Formula & Space group & Case & experiment & Method & Result \\
\hline
EuZnSiSe$_{4}$ & Ama2 & (010) plane strained biaxially by +1%, remaining dimensions unchanged & - & DFT (LDA) & maximum atom-resolved spin moment 6.635 μ_B; strain-induced change in total energy 1.115 meV per atom; mean in-plane normal stress in the tension-positive convention 0.838 GPa \\
NaCrSe$_{2}$ & R$\bar{3}$m & - & ordered moment = 2.3 μB (for Cr, neutron diffraction) & DFT-PBEsol & maximum atom-resolved spin moment 2.794 μ_B \\
H$_{12}$CuSnN$_{2}$O$_{6}$ & P$\bar{1}$ & (100) plane strained biaxially by +3%, remaining dimensions unchanged & - & MS2 & maximum atom-resolved spin moment 0.686 μ_B \\
La$_{3}$Co$_{5}$GeO$_{14}$ & P1 & - & - & PBE+U & maximum atom-resolved spin moment 3.000 μ_B \\
Zr$_{11}$VO$_{24}$ & Pmm2 & - & - & HSEsol & maximum atom-resolved spin moment 0.778 μ_B \\
trigonal RbK2V3O8 & P-3m1 & - & - & PBE+U & maximum atom-resolved spin moment 1.830 μ_B \\
cobaltous bromide & - & two-dimensional (2D) nanosheet, +3% equibiaxial in-plane strain & - & DFT-PBEsol & maximum atom-resolved spin moment 2.425 μ_B; strain-induced change in total energy 8.546 meV per atom; average in-plane stress (tensile positive) 1.241 N/m \\
YNi$_{5}$Sb & Pnma & - & - & DFT-PBE & maximum atom-resolved spin moment 0.000 μ_B \\
MgNiO$_{2}$ & R$\bar{3}$m & - & - & PW91 & maximum atom-resolved spin moment 1.547 μ_B \\
KCr$_{3}$NbO$_{9}$ & Pmn2$_{1}$ & - & - & PBE+U & maximum atom-resolved spin moment 2.440 μ_B \\
Ba$_{4}$AlFeNb$_{2}$O$_{12}$ & Amm2 & - & - & DFT-r2SCAN & maximum atom-resolved spin moment 4.081 μ_B \\
CaMn$_{2}$Si$_{2}$O$_{8}$ & P1 & - & - & DFT-r2SCAN & maximum atom-resolved spin moment 3.730 μ_B \\
CrFeO$_{3}$ & R32 & +2.25% (11$\bar{2}$0) biaxial strain & - & PW91 & maximum atom-resolved spin moment 3.816 μ_B \\
CeP & Fm-3m & - & ordered moment = 0.8 μB (for Ce) & DFT-PBE & maximum atom-resolved spin moment 0.387 μ_B \\
cobaltous oxide & R3m & - & CoO (rock salt, Fm-3m): ordered moment = 3.7 μB (for Co) & DFT-PBEsol & maximum atom-resolved spin moment 2.022 μ_B \\
AlSbFe$_{2}$O$_{6}$ & R3 & - & - & DFT-PBE & maximum atom-resolved spin moment 3.444 μ_B \\